{"formula": "rock-salt LaTe", "sg": "Fm-3m", "xc": "revPBE", "unit-cell edge length a [Å]": 6.529, "expt.": "a = 6.422 Å (diffraction)"}
{"formula": "wolframite-type magnesium molybdate", "xc": "PBE+D3", "unit-cell edge length a [Å]": 4.701, "length of lattice vector b [Å]": 5.720, "lattice parameter c [Å]": 4.900, "beta [deg]": 90.01}
{"formula": "thulium(III) sulfide", "sg": "Ia-3", "xc": "PBE+D3", "unit-cell edge length a [Å]": 12.409, "expt.": "a = 12.489 Å (diffraction)"}
{"formula": "Be4H2O9Si2", "sg": "Cmc2_1", "xc": "DFT-PBE", "C33 [GPa]": 221, "C44 [GPa]": 86.2, "C66 [GPa]": 60.6}